First-principles data

compound & symmetry & functional & remark & result & expt. \\
\hline
Ti2Pd6Cu & Fmmm & DFT-r2SCAN & - & σ$_{abs}$/V for a small spherical nanoparticle in water at λ = 400–700 nm 10 μm²/μm³; σ$_{abs}$/V for a small spherical nanoparticle in water at λ = 700–1350 nm 3.8 μm²/μm³ & - \\
C10H26O6P2Sn & P-1 & DFT-HSE06 & - & calculated minimum direct band gap 6.94 eV; calculated electronic band gap E$_g$ with SOC included 6.87 eV; calculated minimum direct band gap with spin-orbit coupling 6.94 eV & - \\
C18H20N2O6S2 & C2 & r2SCAN+rVV10 & - & density-of-states mass of conduction electrons 9.6 m0; 300 K effective density of conduction-band states N$_C$ 7.5e+20 per cm³; energy separation to the next conduction band 0.14 eV; m$_h$ 31 m0; hole density-of-states effective mass 12 m0; N$_V$ (300 K) 1.1e+21 per cm³ & - \\
monoclinic La$_4$Se$_2$SiTe & P2/m & r2SCAN+rVV10 & - & elastic stiffness C11 109 GPa; elastic stiffness C12 35.1 GPa; elastic stiffness C13 50.3 GPa; elastic stiffness C22 114 GPa; elastic stiffness C23 52.2 GPa; elastic stiffness C33 96.2 GPa & - \\
C7H5O2I & P21 & r2SCAN+rVV10 & - & occupation n_2p per C atom 2.7; band center ε_2p − E$_{VBM}$ of occupied C states -5.47 eV; occupation n_1s per H atom 0.6; band center ε_1s − E$_{VBM}$ of occupied H states -6.17 eV; occupation n_2p per O atom 4.6; band center ε_2p − E$_{VBM}$ of occupied O states -4.14 eV & - \\
tetragonal CsH$_5$K$_2$Zn & I4/mcm & DFT-r2SCAN & - & modulus of the potassium nuclear quadrupole coupling e²Qq/h 2.13 MHz; highest-frequency K NQR line 1.07 MHz; electric field gradient (EFG) V$_{zz}$ at zinc nuclei -1.29 ×10²¹ V/m²; η of the EFG at Zn 0.00; modulus of the zinc nuclear quadrupole coupling e²Qq/h 3.81 MHz; highest-frequency Zn NQR line 1.14 MHz & - \\
orthorhombic GdS$_3$Y & Pnma & DFT-r2SCAN & - & m$_h$* (∥ a) 0.75 m0; hole eff. mass (b direction) 1.1 m0; hole effective mass along [001] 1.1 m0 & - \\
orthorhombic SrTeO$_4$ (strontium tellurate) & Pbcn & DFT-r2SCAN & - & K$_0$ 83 GPa & - \\
rhombohedral Ca$_8$Pd$_6$Sr & R$\bar{3}$ & DFT-r2SCAN & - & occupation n_4d per Pd atom 9.7; band center ε_4d − E$_F$ of occupied Pd states -2.83 eV & - \\
tetragonal Ca$_2$Ge$_3$Ni$_4$P & P$\bar{4}$m2 & DFT-r2SCAN & - & σ$_{abs}$/V for a small spherical nanoparticle in water at λ = 400–700 nm 28 μm²/μm³; σ$_{abs}$/V for a small spherical nanoparticle in water at λ = 700–1350 nm 5.4 μm²/μm³ & - \\
rhombohedral In$_3$K$_3$O$_8$Ru & R$\bar{3}$m & DFT-r2SCAN & - & modulus of the indium nuclear quadrupole coupling e²Qq/h 171 MHz; highest-frequency In NQR line 28.4 MHz; electric field gradient (EFG) V$_{zz}$ at ruthenium nuclei -19.6 ×10²¹ V/m²; η of the EFG at Ru 0.00; modulus of the ruthenium nuclear quadrupole coupling e²Qq/h 218 MHz; highest-frequency Ru NQR line 65.5 MHz & - \\
SbCl3F2 & I-4 & r2SCAN+rVV10 & - & occupation n_5s per Sb atom 1.0; band center ε_5s − E$_{VBM}$ of occupied Sb states -9.62 eV; occupation n_5p per Sb atom 1.2; band center ε_5p − E$_{VBM}$ of occupied Sb states -4.17 eV; occupation n_3p per Cl atom 5.3; band center ε_3p − E$_{VBM}$ of occupied Cl states -1.07 eV & - \\
tetragonal Ge$_2$Ta$_2$Ti & P4/mbm & DFT-r2SCAN & - & occupation n_3d per Ti atom 2.9; band center ε_3d − E$_F$ of occupied Ti states -1.92 eV; occupation n_5d per Ta atom 4.2; band center ε_5d − E$_F$ of occupied Ta states -2.83 eV; occupation n_4s per Ge atom 1.2; band center ε_4s − E$_F$ of occupied Ge states -10.26 eV & - \\
C19H15FO2 & P-1 & r2SCAN+rVV10 & - & Bader volume averaged over C sites 10.2 Å³; Bader volume averaged over H sites 6.1 Å³; Bader volume averaged over O sites 17.5 Å³; Bader volume averaged over F sites 15.2 Å³ & - \\
MgIn2VO6 & P1 & r2SCAN+U & - & net spin moment 0.10 μB per atom & - \\
FeRu4Ir4 & I4/mmm & DFT-r2SCAN & - & product of resistivity and electron mean free path along the least favourable axis 9.12 ×10⁻¹⁶ Ω m²; spin polarization of the current -6 % & - \\
tetragonal MoPd$_8$ & I4/mmm & DFT-r2SCAN & metallic, and in good metals electrons carry most of the heat & Pugh's ratio B/G 2.89; longitudinal sound velocity 4.99 km s⁻¹; transverse wave speed c$_T$ 2.43 km s⁻¹; Debye sound velocity v$_D$ 2.73 km s⁻¹; θ$_D$ 330 K; amorphous limit of the lattice thermal conductivity 0.91 W/m·K & - \\
orthorhombic CuMg$_3$Sn & Pmma & DFT-r2SCAN & - & ε$_2$^inter(0.5 eV) 87; ε$_2$^inter(0.75 eV) 56; ε$_2$^inter(1 eV) 42; ε$_2$^inter(1.25 eV) 28; ε$_2$^inter(1.5 eV) 39; ε$_2$^inter(2 eV) 24 & - \\
Sc5Ru4Ge & P4/mmm & DFT-r2SCAN & - & product of resistivity and electron mean free path along the least favourable axis 26.6 ×10⁻¹⁶ Ω m² & - \\
CsKRhF6 & P312 & DFT-r2SCAN & - & average volume per atom 22.1 Å3/atom & - \\
orthorhombic Lu$_2$O$_2$(CO$_3$) (lutetium oxycarbonate) & Fmm2 & r2SCAN + spin-orbit coupling & - & spin splitting ΔE$_{VB}$ 2 meV; conduction-band spin splitting 26 meV & - \\
tetragonal CuLaPtSn$_2$ & I$\bar{4}$m2 & DFT-r2SCAN & - & average partial charge on lanthanum by Bader partitioning 1.58 e; average partial charge on platinum by Bader partitioning -1.26 e; average partial charge on copper by Bader partitioning -0.21 e; average partial charge on tin by Bader partitioning -0.05 e & - \\
monoclinic FrNp$_2$O$_7$ & P2/m & DFT-r2SCAN & - & energy above the ground-state hull 58 meV atom⁻¹; density 7.13 g/cm^3; DFT+SOC formation energy -2.736 eV per atom & - \\
hexagonal PtTe$_2$Ti$_6$ & P$\bar{6}$2m & DFT-r2SCAN & - & occupation n_5p per Te atom 4.3; band center ε_5p − E$_F$ of occupied Te states -5.31 eV & - \\
hexagonal Au$_3$Bi & P6$_3$/mmc & DFT-r2SCAN & - & L* 84; a* (CIELAB colour) 1; colour coordinate b* 4; CIE 1976 a,b chroma 4 & - \\
hexagonal AlB$_8$Hf$_2$Ta & P6/mmm & DFT-r2SCAN & - & average volume per atom 9.3 Å3/atom & - \\
orthorhombic Mg$_2$Y & Pnma & DFT-r2SCAN & - & average volume per atom 25.8 Å3/atom & Mg2Y (P63/mmc): volume 25.47 Å³/atom (diffraction) \\
rhombohedral B$_7$Co$_3$IO$_{13}$ & R3c & r2SCAN+U & - & d$_{NN}$(B–O) 1.37 angstrom; d$_{NN}$(Co–O) 2.03 angstrom; d$_{NN}$(Co–I) 2.81 angstrom & - \\
tetragonal MgSc$_4$ & I4/m & DFT-r2SCAN & - & real part of the dielectric function at 633 nm -4.4; absorptive part ε$_2$ of the complex permittivity for 633 nm light 12 & - \\
SrPdCuP2 & I-4m2 & DFT-r2SCAN & - & average partial charge on strontium by Bader partitioning 1.39 e; average partial charge on palladium by Bader partitioning -0.30 e; average partial charge on copper by Bader partitioning 0.24 e; average partial charge on phosphorus by Bader partitioning -0.66 e & - \\
orthorhombic Mo$_2$N (dimolybdenum nitride) & Pbcn & DFT-r2SCAN & - & product of resistivity and electron mean free path along the least favourable axis 17.3 ×10⁻¹⁶ Ω m² & - \\
Li3LaAs2 & P-3m1 & r2SCAN shifted to the HSE06 gap & - & static index of refraction (electronic only) 3.25; high-frequency dielectric constant 10.6; RI at 589 nm 3.74; Δn (long-wavelength limit) 0.020; 589 nm birefringence 0.163; absorption threshold for vertical transitions at α = 1 μm⁻¹ 1.39 eV & - \\